crystal & symmetry & system & functional & remark & result & measured \\
\hline
PtSi (platinum monosilicide) & F-43m & - & PET-OMat-S (machine-learned potential) & - & formation enthalpy -0.42 eV/atom & PtSi (Pnma): formation enthalpy -120 kJ/mol (298.15 K) \\
Sb4Se3Te3 & - & sheet, +1.5% biaxial strain in its plane & DFT-PBE & - & average nearest-neighbor distance 2.910 Å; distance between the outermost atomic planes 7.483 Å; minimum distance from Te to its nearest neighbors 3.010 Å; longest Te–X distance (X = first-shell neighbor) 3.155 Å & - \\
cubic perovskite potassium metaniobate & - & -0.8% [111] uniaxial strain & DFT-PBEsol & - & effective mass of electrons 0.38 m₀ & - \\
ErHgSn & F-43m & - & DFT-PBEsol & - & DOS near EF (about ±0.2 eV) 2.929 states/eV per atom; Fermi-surface average of vF 0.707 10⁵ m/s; spin polarization P close to the Fermi level -89.46 %; maximum spin magnetic moment on a single atom 2.334 Bohr magnetons & - \\
Pb5Si3 & P3m1 & at p = 2 GPa & DFT-PBE & - & calculated density 8.183 g/cm3; average nearest-neighbor distance 2.780 Å; mean radius of the first coordination shell around the lead site 3.306 Å & - \\
Cs4IrPtF12 & P-3m1 & - & DFT-PBE & - & magnetic moment 0.06 μB/atom & - \\
CoNiGeSi & Pmn2_1 & -1.2% [010] uniaxial strain & DFT (LDA) & - & lattice parameter a 3.242 Å; b-axis length 5.147 Å; cell length c 5.735 Å; calculated density 7.578 g/cm3; average nearest-neighbor distance 2.261 Å; minimum distance from Ge to its nearest neighbors 2.300 Å & - \\
BiSbS3 & C2 & +1% biaxial strain in the (001) plane & r²SCAN+D4 & - & mean atomic volume 26.7 A^3/atom & - \\
AlN & Fm-3m & - & DFT-r2SCAN & - & transverse acoustic velocity vT in polycrystalline form 7.661 km/s; ΘD (elastic) 1244 K & AlN (wurtzite, P63mc): transverse speed of sound 6333 m/s, Debye temperature 962 K (for T < 300 K) \\
LiGaHf2O6 & Pmm2 & - & PW91 & - & mean atomic volume 13.9 A^3/atom & - \\
KBiZr2O6 & I-42m & - & DFT-r2SCAN & - & effective mass of electrons 0.48 m₀ & - \\
CrBO3 & R-3c & - & DFT-r2SCAN & - & mean atomic volume 8.7 A^3/atom & volume 8.59 Å³/atom (diffraction) \\
BiSbTe3 & R3m & - & PBE+D3 & - & formation enthalpy -0.20 eV/atom & - \\
ZrW2TiSi4 & Pm & under biaxial strain of -1.5% in the (001) plane & DFT-PBEsol & - & DOS near EF (about ±0.2 eV) 0.677 states/eV per atom & - \\
Sc2InAl2N5 & R3m & - & DFT-r2SCAN & - & effective mass of electrons 0.52 m₀ & - \\
TiVO4 & I-4m2 & under biaxial strain of -3% in the (110) plane & LAK & - & DOS near EF (about ±0.2 eV) 0.519 states/eV per atom; spin polarization P close to the Fermi level 100 %; maximum spin magnetic moment on a single atom 1.048 Bohr magnetons & - \\
PtVSi & P6_3/mmc & under biaxial strain of -1.5% in the (0001) plane & rSCAN & - & magnetic moment 0.74 μB/atom & - \\
SnWS4 & Imma & under biaxial strain of +1.5% in the (001) plane & DFT-r2SCAN & - & mean atomic volume 23.4 A^3/atom & - \\
Ga2O3 (gallium sesquioxide) & Pbcn & under biaxial strain of -1.2% in the (001) plane & HSE06@PBE & - & calculated band gap 4.28 eV & unstrained Ga2O3 (C2/m): band gap 4.87 eV (single crystal) \\
ZrSe2 (zirconium(IV) selenide) & P-3m1 & - & PET-OMAD-S+D3(BJ) (machine-learned potential) & - & mean atomic volume 22.6 A^3/atom & - \\
RhCoAl2 & P4/mmm & - & DFT (LDA) & - & magnetic moment 0.00 μB/atom & - \\
In2Ga3Al3N8 & Pm & ordered Pm structure with 67% unlike-atom pairs & HSE06@PBE & - & calculated band gap 2.23 eV & - \\
ScGaP2O8 & P-4 & under biaxial strain of -1% in the (001) plane & DFT-r2SCAN & - & ΔE vs. the undeformed cell 0.251 meV atom⁻¹; average in-plane stress (tensile positive) -0.239 GPa & - \\
MoReS4 & - & two-dimensional crystal, under an in-plane biaxial strain of -2.4% & DFT-PBE & - & WF 4.52 eV & - \\
smithsonite (ZnCO3) & R-3c & +0.5% uniaxial strain along [1-100] & DFT-PBEsol & - & calculated smallest direct gap 4.579 eV & - \\
CoCu3 & R-3m & under biaxial strain of -4.5% in the (11-20) plane & MACE-MPA-0 (machine-learned potential) & - & mean atomic volume 11.1 A^3/atom & - \\
ordered Mg0.2Zn0.8O & P6_3mc & - & SevenNet-l3i5 (machine-learned potential) & - & formation enthalpy -1.68 eV/atom & - \\
Al2GaBNP3 & Amm2 & - & DFT-PBEsol & - & calculated band gap 0.00 eV & - \\
Bi2Pd & I4/mmm & under biaxial strain of -2.4% in the (001) plane & DFT (LDA) & - & calculated band gap 0.00 eV & unstrained Bi2Pd (β, I4/mmm): band gap 0 eV (a metal, no gap) \\
ScGaN2 & R-3m & - & DFT-r2SCAN & without LO-TO splitting & maximum zone-center phonon frequency (no LO-TO splitting) 659 cm⁻¹ & - \\
Nb4BPS2 & P-3m1 & - & SevenNet-l3i5 (machine-learned potential) & - & elastic constant C44 89.75 GPa & - \\
ZrTa3Si4 & Pmmm & - & PET-OMat-S (machine-learned potential) & - & mean atomic volume 16.4 A^3/atom & - \\